Computed values

Crystal  Symmetry  Case  Theory  Remark  Result  measured
CuAl2-type NiTa₂  -  -  GGA-PBEsol  doubtful: it includes the strain energy of another functional's geometry  E_f -0.26 eV per atom  -
Bi₂SSeTe  -  sheet  PBE+D3  doubtful  CBM depth below vacuum 5.03 eV  -
Sc₅YN₆  Pmmm, no. 47  biaxially strained by -2% in the (001) plane  r²SCAN  -  distance from N to its farthest first-shell neighbor 2.361 Å; out-of-plane strain ε_⊥ for the (001) orientation 0.982 %  -
fluorite-type ScH2  Fm-3m  -  PET-OMat-S (machine-learned potential)  -  bulk modulus K 94 GPa  bulk modulus = 114 GPa
MgNb2O6  Pbcn  +1.5% shear strain between [100] and [010]  SevenNet-0 (machine-learned potential)  -  elastic strain energy 0.416 meV atom⁻¹; shearing stress 0.746 GPa  -
ordered Cd₀.₅Mg₀.₅S  P3m1, no. 156  -  GGA-PBEsol  -  atomic volume 23.7 Å³ per atom  -
MgSrLi₂P₂O₈  P3̄, no. 147  -  revPBE+D3(BJ)  doubtful  hole effective mass (harmonic mean over directions) 5.877 m_0  -
rubidium hexaiodopalladate  Fm3̄m, no. 225  ε_[111] = +1.5%, uniaxial  HSE06+D3(BJ)  -  computed VBM–CBM gap 0.38 eV  -
VTiO₄  I4̄m2, no. 119  at 12 GPa  DFT-LDA  -  magnetization M 0.13 Bohr magnetons per atom  -
ordered PbSe₀.₅Te₀.₅  C2/m, no. 12  C2/m configuration  PET-OMat-S (machine-learned potential)  -  E_f -0.48 eV per atom  -
L12 PdAu3  Pm-3m  -  RPBE  -  E_f -0.07 eV per atom  PdAu3 (alloy, Fm-3m): formation enthalpy = -32 kJ/mol (298 K, direct reaction calorimetry)
SnSi₅Ge₆  C2, no. 5  -  HSE06@PBE  -  computed VBM–CBM gap 1.01 eV  -